TiVPdSb₃ [R3c, No. 161] by DFT (r2SCAN) => largest site-resolved magnetic moment 2.15 μ_B, magnetization 0.21 T, absolute spin polarisation at the Fermi level 2 %, energetic preference for ferromagnetism over the lowest-lying alternative ordering 10 meV per magnetic atom
Sr₅MnBi₃O [P4/nmm, No. 129] by DFT (r2SCAN) => largest site-resolved magnetic moment 4.12 μ_B, magnetization 0.00 T, absolute spin polarisation at the Fermi level 0.0 %, energetic preference for ferromagnetism over the lowest-lying alternative ordering -10 meV per magnetic atom
RbNi₄O₈ [C2/m, No. 12] by r2SCAN+rVV10 (remark: the magnetic order is undecided) => largest site-resolved magnetic moment 0.79 μ_B, magnetization 0.06 T, absolute spin polarisation at the Fermi level 28 %, energetic preference for ferromagnetism over the lowest-lying alternative ordering 2 meV per magnetic atom
Sc₆AmO₁₂ [R3̄, No. 148] by DFT (r2SCAN) => largest site-resolved magnetic moment 3.21 μ_B, magnetization 0.16 T, energetic preference for ferromagnetism over the lowest-lying alternative ordering 1 meV per magnetic atom
EuRe₂B₆ [Immm, No. 71] by DFT (r2SCAN) => largest site-resolved magnetic moment 6.56 μ_B, magnetization 0.81 T, absolute spin polarisation at the Fermi level 33 %, energetic preference for ferromagnetism over the lowest-lying alternative ordering 5 meV per magnetic atom
LiNiF3 [R-3] by r2SCAN+U => largest site-resolved magnetic moment 1.75 μ_B, magnetization 0.00 T, energetic preference for ferromagnetism over the lowest-lying alternative ordering -24.9 meV per magnetic atom
Fe₂O(PO₄) [I4₁md, No. 109] by r2SCAN+U => largest site-resolved magnetic moment 3.79 μ_B, magnetization 0.00 T, energetic preference for ferromagnetism over the lowest-lying alternative ordering -53 meV per magnetic atom [experiment: Fe2O(PO4) (Pnma): ordered moment 4.22 μB (for Fe, the larger of two iron sites, at 12.1 K)]
Ba₂La₂Cu₂HgSiO₁₀ [Fmm2, No. 42] by DFT (r2SCAN) => largest site-resolved magnetic moment 0.44 μ_B, magnetization 0.00 T, energetic preference for ferromagnetism over the lowest-lying alternative ordering -51 meV per magnetic atom